DFT results

Within DFT-PBEsol, Cl6 Cu2 La1 Tl1 [R-3] is found to have a mean atomic volume of 29.7 Å^3/atom.
Within HSE06+D3(BJ), an ultrathin sheet of Br1 O1 Yb1 [P4/nmm] (number of layers: 2) (remark: 4f levels left out) is found to have an E_vac − E_CBM of 2.30 eV.
Within DFT-PBEsol, BiInO3 [Pna21] is found to have a mean atomic volume of 14.0 Å^3/atom. Measurements on it find a volume of 13.99 Å³/atom (diffraction).
Cd1 Mg1 O4 Zn2 (100) [I-4m2] (11.1 Å slab) was studied in DFT (LDA), where its ionization energy equals 4.87 eV.
Within PET-OMat-S (machine-learned potential), Ag8CuSn2 [C2/m] is found to have an incompressibility of 81 GPa.
Cadmium substituting for silver in Ag1 Cu4 Ni3 [Pmm2] (1 of 4 replaced) was studied in DFT-r2SCAN, where its length of lattice vector a equals 2.583 angstrom, its unit-cell parameter b equals 7.118 angstrom, its c-axis length equals 5.152 angstrom, its mean distance between the dopant and its 12 nearest neighbours equals 2.632 angstrom and its volume change per atom equals 0.463 %.
Cadmium substituting for aluminum in Al1 In1 N6 Sc4 [P2/m] (1 of 4 replaced) was studied in DFT-PBEsol, where its substitutional energy equals 4.24 eV.
Within DFT-r2SCAN, a neutral cobalt-on-platinum antisite (site 2 of 5) in Co1 Mo1 Pt14 [P4/mmm] (relative to the pure elements, supercell of 32 atoms) is found to have an energy of formation of -0.05 eV.
Within DFT (LDA), Mg3 Nb6 O11 [P-3m1] is found to have a computed energy gap between occupied and unoccupied states of 0.103 eV.
Within DFT-PBEsol, As2 Cu1 Mg2 O8 (001) [P-1] (6.2 Å slab) is found to have a maximum site-projected spin moment of 0.610 μB.
Within PBEsol+DMFT, the (0001) surface of D019 Co3Pt [P63/mmc] (4.1 Å film) is found to have a maximum long-time d-shell magnetic moment in the paramagnetic phase of 1.394 μB, a maximum equal-time d-shell moment of 1.834 μB and a m*/m_band of 3.533.
Within DFT-r2SCAN, phosphorus substituting for tellurium (site 2 of 2) in S2 Se1 Sn6 Te3 [C2/m] (1 of 9 replaced) (remark: doubtful: the cells may differ in a second way, such as a distortion that only some of them made, so their differences needn't come from the stated change) is found to have a length of lattice vector a of 7.497 angstrom, a unit-cell parameter b of 13.31 angstrom, a c-axis length of 7.409 angstrom, a mean distance between the dopant and its 6 nearest neighbours of 2.885 angstrom and a volume change per atom of 0.436 %.
Cu1 Rh3 (11-20) [R-3m] (13.3 Å slab) was studied in DFT-HSE06, where its computed Eg equals 0.00 eV.
Bi2 Ca2 Cs1 K1 [P4mm] was studied in DFT-PBEsol, where its second-order elastic constant C44 equals 4.59 GPa, its Poisson's ratio from the Hill-averaged bulk and shear moduli equals 0.299, its aggregate compressional wave velocity VP equals 2.516 km s⁻¹, its aggregate shear-wave velocity VS equals 1.347 km s⁻¹ and its θD^el equals 129.0 K.
Within DFT-r2SCAN, HgS [P42/mnm] is found to have a computed Eg of 0.00 eV. In the lab, HgS (P3221) shows a band gap of 2.0 eV.
Within DFT (LDA), bismuth substituting for lead in Br5 Pb2 Rb1 [Fmmm] (1 of 8 replaced) is found to have a computed widest gap in the density of states around EF of 2.235 eV and a computed energy gap between occupied and unoccupied states of 0.000 eV. Experimentally, undoped Br5 Pb2 Rb1 (tetragonal layered, I4/mcm) has an optical gap of 3.51 eV (powder, optical absorption spectroscopy).